Al$_{4}$In$_{2}$P$_{3}$As$_{3}$ (space group P3m1), +1% (0001) biaxial strain by PET-OMAD-S (machine-learned potential) => atomic volume 23.6 A^3/atom
CsTlTiCl5Br (space group Imm2) by r²SCANh => atomic volume 29.2 A^3/atom
BiIn$_{2}$Pt$_{4}$Ti$_{4}$Sb (space group I$\bar{4}$), +4.5% axial strain in the [110] direction by DFT (PBEsol) => atomic volume 20.1 A^3/atom
Al$_{3}$GaN$_{3}$P (space group Cm) by PET-MAD-S 1.6 (machine-learned potential) => atomic volume 12.8 A^3/atom
Au$_{3}$Na$_{2}$KP$_{2}$ (space group R$\bar{3}$m) by DFT (r2SCAN) => atomic volume 23.3 A^3/atom
ZrTe$_{2}$S$_{6}$ (space group C2/m), -2% (001) biaxial strain by rVV10 => atomic volume 24.3 A^3/atom
Mg2GeO4 (space group Fd-3m) by DFT (PBEsol) => atomic volume 10.1 A^3/atom; vs lab value: volume 10.01 Å³/atom (diffraction)
Zn$_{4}$CuPtLa$_{2}$ (space group Amm2) by hybrid DFT (HSE06) => atomic volume 19.9 A^3/atom
ordered Ga$_{0.5}$Al$_{0.5}$P (space group P$\bar{4}$m2) by PBEsol+D3(BJ) => atomic volume 20.1 A^3/atom
NbHf$_{3}$C$_{4}$ (space group Pmmm) by DFT (r2SCAN) => atomic volume 12.1 A^3/atom
AuPt (space group P4/nmm), superlattice with a 2 + 2 repeat by DFT (r2SCAN) => atomic volume 16.4 A^3/atom
CsRbBr2F2 (space group I4mm) by DFT-LDA => atomic volume 26.5 A^3/atom
2H-ScCuO2 (space group P63/mmc), -2% uniaxial strain along [0001] by DFT (PBEsol) => atomic volume 12.5 A^3/atom; vs lab value: unstrained ScCuO2 (P63/mmc): volume 12.77 Å³/atom (100 K, diffraction)
AlSb (space group F-43m), +2.4% biaxial strain in the (110) plane by DFT (PBEsol) => atomic volume 30.3 A^3/atom; vs lab value: unstrained AlSb (F-43m): volume 28.86 Å³/atom (diffraction)
K$_{2}$HSI (space group P2$_{1}$/m) by DFT-LDA => atomic volume 27.7 A^3/atom
HgRuZr$_{2}$ (space group P4/mmm) by SCAN+rVV10 => atomic volume 19.1 A^3/atom
V$_{2}$CAs$_{2}$ (space group C2/m) by rVV10 => atomic volume 15.3 A^3/atom
ScZrSi2Bi2 (space group P4mm) by r²SCAN+SOC => atomic volume 22.0 A^3/atom
CdO (space group Fm$\bar{3}$m), -0.8% axial strain in the [001] direction by r²SCAN+D3(BJ) => atomic volume 12.9 A^3/atom; vs lab value: unstrained CdO (Fm-3m): volume 12.94 Å³/atom (diffraction)
WMo3 (space group Cmmm) by DFT-LDA => atomic volume 15.3 A^3/atom
PtS$_{6}$F$_{2}$ (space group C2/m) by optB88-vdW => atomic volume 19.8 A^3/atom
Zr$_{2}$HfS$_{2}$Se$_{2}$Te$_{2}$ (space group Cm), +1.2% (001) biaxial strain by r²SCAN+D3(BJ) => atomic volume 27.4 A^3/atom
ordered Sr$_{0.5}$Ca$_{0.5}$RuSi$_{0.25}$Ge$_{0.75}$ (space group I4mm) by DFT (PBEsol) => atomic volume 21.3 A^3/atom
ordered Zr$_{2}$PSe$_{1.5}$S$_{0.5}$ (space group Pm) by r²SCAN+D3(BJ) => atomic volume 21.9 A^3/atom